PBE0-D3(BJ) predicts that gaseous MoCl(OH)4 has a permanent dipole moment of 0.23 D, an ε_HOMO of -7.11 eV, a calculated HOMO/LUMO gap, ΔEH-L of 3.35 eV, a ZPE of 147.7 kJ mol⁻¹, an absolute entropy at 298 K (standard state) of 394 J/(mol K) and a strongest infrared absorption peak, harmonic wavenumber of 695 cm-1.
HSE gives a Ti interstitial defect in wurtzite gallium nitride a d_min(Ti–N), q = +4 of 1.89 angstrom, a d_min(Ti–N), q = +3 of 1.83 angstrom, a d_min(Ti–N), q = +2 of 2.09 angstrom and a d_min(Ti–N), q = +1 of 2.14 angstrom.
HSE06-D3(BJ)//r2SCAN+rVV10 gives a full inhibitor layer of butyltrihydroxysilane (bound by Si(nBu)(OH)3 → SiC4H11O3* + H*, opening a bond of the surface) on SiOCH model surface of methylated a-SiO2 (2.8 Si-CH3/nm², 1.4 OH/nm²) (grafting density 2.8 molecules/nm², 1.45 nm² simulation cell) (remark: r2SCAN+rVV10 missed its lab check on layers' densities and losses; one patch of a glass that a learned potential made; the slab may have a lower form) a mean reaction energy, ΔE_rxn, per molecule of -1.70 eV and a ΔE_rxn for re-adsorbing the most weakly bound molecule of -1.63 eV.
transition-state theory on optB88-vdW//r2SCAN+rVV10 gives the reaction [C4H9S]* + Ru(tmm)(CO)3 → [C4H9S]Ru(tmm)(CO)2* + CO (Ru(tmm)(CO)3 = tricarbonyl(trimethylenemethane)ruthenium) at a full inhibitor layer of butanethiol (bound by BuSH + OH* → C4H9S* + H2O; 2.7 per nm²) on amorphous TiO2 with 4.1×10¹⁴ OH/cm² (at a gas pressure of 10 Pa, in a 1.46 nm² simulation cell) (remark: not checked against measurements; from a constrained structure, not a true saddle; one patch of a glass that a learned potential made; with estimated vibrations) a lg(r_net / s⁻¹) per site, competing pathways excluded, T = 150 °C of -7.4, a lg(r_net / s⁻¹) per site, competing pathways excluded, T = 250 °C of -6.2 and a lg(r_net / s⁻¹) per site, competing pathways excluded, T = 350 °C of -5.3.
r²SCAN predicts that cubic silicon (Fd-3m, no. 227) ([100] tensile test at a constant confining pressure of 8 GPa, other stresses relaxed, stress and strain measured from the hydrostatically compressed state) has a strain perpendicular to both the pulling direction and [010] at 15% axial extension of -3.8 %, a strain perpendicular to both the pulling direction and [010] at 17.5% axial extension of -4.3 % and a strain perpendicular to both the pulling direction and [010] at 20% axial extension of -4.7 %.
r²SCAN gives the Σ35 (513)[11-2] symmetric tilt grain boundary in rock-salt TiC a maximum interstitial hole radius (hole center to nearest nucleus) of 1.97 angstrom.
r2SCAN + T-matrix and Boltzmann transport gives F on O's site in β-Ga2O3 (C2/m) (threefold (two octahedral Ga neighbors) O site, charge +1, no free-carrier scattering, averaged over directions) (remark: this method missed its lab check on dopants that give free carriers; the defect's scattering is probably a little low) a number density of defects degrading the 300 K lattice thermal conductivity by 10% of 1.9e+20 per cm³.
HSE predicts that interstitial H atom in the vicinity of the a-HfO2/a-SiO2 interface (within amorphous SiO2, 0.7 Å off interface 2, attached to 1 O in charge state q = +1, to 1 Hf in charge state q = -1) (remark: one site in one model; a metastable level; the H stays a proton, with its electrons on the stack's own atoms; its depth differs with its charge; this method missed its lab check; includes rebonding) has an unrelaxed trap level (0 → +1, initial-state geometry) above the valence band top of amorphous HfO2 of 3.18 eV, a reorganisation energy released in charge state +1 after vertical charge transition from 0 of 2.07 eV and a mass-weighted structural difference between the equilibrium geometries in charge states +1 and 0 of 14.3 amu^½ Å.
PBEsol ΔSCF on r2SCAN geometries gives the Zn–Sb complex (Zn_Sn–Sb_Sn) in tetragonal rutile tin dioxide (charge -1, atom: O with 1 Sb at 1.94 Å, 1 Sn at 2.04 Å and 1 Zn at 2.18 Å, 1.9 Å from the defect) (remark: such values missed their lab check) a binding-energy shift of the O 1s photoemission peak from its position in the defect-free material of -0.59 eV.
optB88-vdW//rev-vdW-DF2 gives cleavage of oxygen from surface-bound CH3CCHC(CH3)O, with CH3CCHCCH3 and O both staying adsorbed, on θ-CuAl2(001) terminated by aluminum (remark: not checked against measurements) a reaction energy with each species adsorbed separately of -1.40 eV.
r2SCAN+rVV10 gives an inhibitor layer of N,N-dimethylaniline (bound by PhNMe2 → C8H10N* + ½ H2) on clean ruthenium (0001) surface (grafting density 0.6 molecules/nm², 1.57 nm² simulation cell) a workfunction of 4.08 eV.
ωB97X-D3(BJ) gives the oxidative addition Mo(CO)5(g) + H2O(g) → MoH(OH)(CO)5(g) a q_Hirshfeld(Mo) in the first reactant of 0.27 e, a second reactant's reacting O–H bond length of 0.96 angstrom, a MBO of the reacting O–H bond in reactant 2 of 1.00 and a Hirshfeld charge of the oxygen atom in the second reactant of -0.33 e.
scalar-relativistic LDA predicts that an isolated Ar⁰–Sb⁰ atom pair (pair energy minus the sum of the isolated-atom energies, lowest state found) (remark: not checked against measurements) has a pair interaction energy at an interatomic distance of 1.2 Å of 74.63 eV, a pair interaction energy at an interatomic distance of 1.3 Å of 51.14 eV, a pair interaction energy at an interatomic distance of 1.4 Å of 34.83 eV, a pair interaction energy at an interatomic distance of 1.5 Å of 23.65 eV, a pair interaction energy at an interatomic distance of 1.6 Å of 16.06 eV and a pair interaction energy at an interatomic distance of 1.8 Å of 7.488 eV.
HSE predicts that hexagonal YNi4B (P6/mmm, no. 191) (r2SCAN-optimized geometry) has a product of bulk resistivity and electron mean free path for current along a, with constant mean free path of 28.7 ×10⁻¹⁶ Ω m², a product of bulk resistivity and electron mean free path for current along c, with constant mean free path of 9.66 ×10⁻¹⁶ Ω m² and a ρ0λ from the directionally averaged conductivity in the constant-mean-free-path approximation of 17.3 ×10⁻¹⁶ Ω m².
GGA-PBEsol gives L12 YTl3 a unit-cell parameter a of 4.677 angstrom. Experimentally, it has a = 4.685 Å (diffraction).
r²SCAN predicts that Ba-doped polar orthorhombic HfO2 (Pca2₁) with Ba on 3.12% of cation sites and charge-compensating vacancies on 1.56% of O sites (zero pressure, one Hf31BaO63 SQS) (remark: not checked against measurements) has an a lattice parameter of 5.269 angstrom, a unit-cell dimension along the b axis of 5.033 angstrom and a c lattice parameter of 5.088 angstrom.
ωB97M(2)//PBE0-D3(BJ) gives the gas-phase reaction Nb(NtBu)(NMe2)3 → Nb(NtBu)H(NMe2)2 + MeN=CH2 (remark: not checked against measurements) a ΔH_298K for the reaction of 180.9 kJ mol⁻¹.
PBE0-D3(BJ)//ωB97X-D3(BJ) gives the reactant complex of the gas-phase abstraction Ru(CH2CHCHCH2)(PhEt) + Cl → Ru(cyclo[C(CH2CH2)CHCHCHCHCH])(CH2CHCHCH2) + HCl (doublet; PhEt: ethylbenzene) (remark: not checked against measurements) a H_rel (298 K, separated reactants as zero) of -171.2 kJ mol⁻¹.
HSE predicts that a Mg-on-Si substitution in 4H-silicon carbide (P63mc, no. 186) (4H polytype, charge 0, spin 1, on the quasi-cubic site of Si, about Cs symmetry, nucleus: Si with 4 C at 1.86 to 1.90 Å, 1.86 Å from the atom with the most spin) (remark: the isotropic part lacks core polarization) has an isotropic hyperfine constant a(²⁹Si) of 14.4 MHz and an A_dip(²⁹Si) (A∥ = A_iso + 2A_dip) of 0.12 MHz.
transition-state theory on r2SCAN-D4//PBE0-D3(BJ) with Lindemann falloff predicts that the gas-phase reaction HMe-amd → CH3NC(CH3)NCH2 + H2 (HMe-amd: N,N'-dimethylacetamidine) (remark: the same calculation in ωB97M-V missed its lab check on main-group rates) has a log10(k/s⁻¹) at 300 °C and 100 Pa N2 of -14.3.
rev-vdW-DF2 predicts that HMe-amd adsorbed on Si-terminated MnP-type RhSi(011) (axes b < a < c) (HMe-amd: N,N'-dimethylacetamidine) has a nearest-neighbour N_ads–Si_surf distance of 1.87 angstrom, a largest C-N bond length inside the adsorbate of 1.47 angstrom and a r(C–C) within the adsorbate of 1.50 angstrom.
transition-state theory on RPBE with r2SCAN+rVV10's prefactor predicts that a single Al adatom on Cu(111) (remark: the same calculation in r2SCAN+rVV10 missed its lab check on barriers; only a scale, as the barrier is under 3 kT) has a single-path hopping rate in the most favourable direction at 25 °C of 4.7e+11 s⁻¹, a single-path hopping rate in the most favourable direction at 100 °C of 6.6e+11 s⁻¹, a single-path hopping rate in the most favourable direction at 250 °C of 9.7e+11 s⁻¹ and a single-path hopping rate in the most favourable direction at 400 °C of 1.2e+12 s⁻¹.
LAK on r2SCAN geometries gives an O atom (bonded to 2 In and 1 Ga at 1.83 to 2.30 Å) in amorphous In-Ga oxide (In:Ga = 2:1) (defect-free, quenched sample 1) (remark: such values missed their lab check; a learned potential made the glass) a C_Q(¹⁷O) of 4.89 MHz.
r2SCAN+rVV10 gives bare β-Si3N4(0001) (remark: the surface is metastable, as it has a lower form; a thin slab's edges, which may be those of its other face) a valence band maximum relative to the vacuum level of -6.19 eV and a conduction band minimum relative to the vacuum level of -3.34 eV.